| Formula | Symmetry | System | Theory | Remark | Result | measured |
|---|---|---|---|---|---|---|
| Pt$_{2}$Ni$_{6}$GeSi$_{3}$ | Pm | - | r²SCAN | doubtful: it includes the strain energy of another functional's geometry | formation enthalpy -0.47 eV atom⁻¹ | - |
| Mg$_{2}$Ge$_{2}$N$_{3}$Cl$_{3}$ | R3 | biaxially strained by +1.2% in the (10$\bar{1}$0) plane | HSE | - | theoretical energy band gap 3.02 eV | - |
| TiS | P$\bar{6}$m2 | -2% [0001] uniaxial strain | PET-OMAD-S (machine-learned potential) | - | lowest optical phonon frequency at Γ (imaginary shown as negative) 374.8 cm⁻¹ | - |
| 3C-SiC | F-43m | +2.4% uniaxial strain along [001] | RPBE | - | theoretical minimum direct band gap 4.472 eV | unstrained SiC (cubic, F-43m): smallest direct gap = 6.0 eV (300 K) |
| cubic K2SnBr6 | Fm-3m | -0.5% biaxial strain in the (110) plane | PET-MAD-S 1.6 (machine-learned potential) | - | mean atomic volume 32.8 Å³ per atom | - |
| PbGeCSe | R3m | - | rev-vdW-DF2 | - | theoretical energy band gap 0.00 eV | - |
| PbSiGe$_{2}$ | R3m | - | r2SCAN+rVV10 | - | mean density of states in a window of roughly ±0.2 eV centred on E$_{F}$ 0.129 states/eV per atom | - |
| LaGaAlSb$_{3}$ | P3m1 | - | PET-MAD-S 1.6 (machine-learned potential) | - | formation enthalpy -0.34 eV atom⁻¹ | - |
| Cd2MnZnTe4 | Cm | - | GGA-PBE | - | net spin moment 0.62 μB per atom | - |
| TiSi | Cmmm | uniaxial strain ∥ [001]: -3%, transverse dimensions constant | GGA-PBE | - | mean density of states in a window of roughly ±0.2 eV centred on E$_{F}$ 0.536 states/eV per atom | - |
| matlockite-type BaFBr | - | - | PET-OMat-S+D3(BJ) (machine-learned potential) | - | mean atomic volume 25.6 Å³ per atom | volume = 25.20 Å³/atom (diffraction) |
| CoGaF$_{5}$ | Cmcm | - | r²SCAN | - | theoretical gap between occupied and unoccupied bands at the sampled k-points (may overestimate the band gap, reported as 0 below 0.1 eV) 1.91 eV | - |
| TaNbN$_{2}$ | P$\bar{6}$2m | under +4.5% shear between [1$\bar{1}$00] and [0001] | GGA-PBE | - | average nearest-neighbor distance 2.194 Å; smallest first-neighbour distance of nitrogen 2.194 Å; distance from N to its farthest first-shell neighbor 2.284 Å | - |
| MoSeTe | P-6m2 | - | PET-OMat-S+D3(BJ) (machine-learned potential) | without LO-TO splitting | highest-frequency Γ mode without LO–TO splitting 337 cm⁻¹ | - |
| LaCrGe$_{3}$ | P6$_{3}$/mmc | -1.5% [11$\bar{2}$0] uniaxial strain | GGA-PBE | - | mean atomic volume 19.1 Å³ per atom | unstrained LaCrGe3 (P63/mmc): volume = 19.20 Å³/atom (295 K, diffraction) |
| GaSbAs2 | R3m | - | LDA (VWN) | - | theoretical energy band gap 0.00 eV | - |